Calculated properties

Formula	Space group	System	Functional	Remark	Result	experiment
rhombohedral GeSi9	R3m	uniaxial [0001] strain of +1.6%	rev-vdW-DF2	-	calculated E_gap 0.63 eV	-
rhombohedral lead tin sulfide PbSnS2	R-3m	-	DFT (LDA)	-	compression modulus 65 GPa	-
alpha-B6O	-	uniaxial [0001] strain of -4.5%	DFT (PBEsol)	doubtful	hole effective mass (harmonic mean over directions) 0.497 m_e	-
LaYV2O6	P-3m1	-	SevenNet-l3i5 (machine-learned potential)	-	lowest zone-center optical phonon frequency (negative if imaginary) -138.6 1/cm	-
HAlO2	Pa-3	-	PET-OMat-S+D3(BJ) (machine-learned potential)	-	compression modulus 215 GPa	HAlO2 (Pmn21): bulk modulus = 152 GPa (powder, static compression)
Ni4Zn3Si3	Pm	-	DFT (PBEsol)	-	mass density 6.817 g/cc; average nearest-neighbor distance 2.342 Å; cell length a 4.915 Å; b 3.828 Å; c-axis lattice parameter 6.670 Å; β (conventional cell) 90.06 °	-
Ba2SnTiO6	Pmm2	-	GW (G0W0@PBE)	-	calculated E_gap 3.16 eV	-
Li2GaAlO4	C2/m	+1% biaxial strain in the (001) plane	DFT (PBEsol)	-	elastic strain energy 1.365 meV/atom; average in-plane stress (tensile positive) 2.507 GPa	-